Computed values

PbSi₅Ge₆ (P3m1), [0001] axis strained uniaxially by +3%; r²SCAN; avg. transverse strain ε_T: -0.442 %
ordered Ta₀.₅Nb₀.₅P (P-6m2); PET-MAD-S 1.6 (machine-learned potential); enthalpy of formation: -1.07 eV per atom
PtPd2NiSi4 (Pm); SevenNet-0 (machine-learned potential); compression modulus: 145 GPa
MnSiO₄ (Cmmm); GGA-PBE; magnetic moment: 0.00 μ_B/atom
InGa2Al2N5 (R3m), +3% uniaxial strain along [1-100]; MACE-MPA-0+D3(BJ) (machine-learned potential); elastic strain energy: 7.994 meV atom⁻¹; uniaxial stress (tension positive): 7.409 GPa
WMoS₂Se₂ (P-6m2), -1.2% (0001) biaxial strain; GFN1-xTB (tight binding) (remark: doubtful: it relaxed to a cell whose proportions differ from the given one's by over 8%); cell volume per atom: 17.8 Å^3/atom
cesium tetrabromopalladate (P4/mmm); GGA-PBEsol; cell volume per atom: 40.8 Å^3/atom
Cs2TaNbO6 (Fm-3m); GGA-PBEsol (remark: without LO-TO splitting); maximum zone-center phonon frequency (no LO-TO splitting): 764 cm-1
zirconium(IV) oxide (P3₁21); MACE-MPA-0+D3(BJ) (machine-learned potential); cell volume per atom: 25.5 Å^3/atom [measured: ZrO2 (P21/c): volume 11.72 Å³/atom (diffraction)]
wurtzite ZnSe (P63mc); GGA-PBEsol; cell volume per atom: 22.5 Å^3/atom [measured: volume 22.39 Å³/atom (diffraction)]
Ti3InN4 (Pm-3m); GGA-PBEsol; cell volume per atom: 10.2 Å^3/atom
Fe3NiB4 (Cm), -1% uniaxial strain along [100]; MACE-MPA-0 (machine-learned potential); elastic strain energy: 0.527 meV atom⁻¹; uniaxial stress (tension positive): -2.134 GPa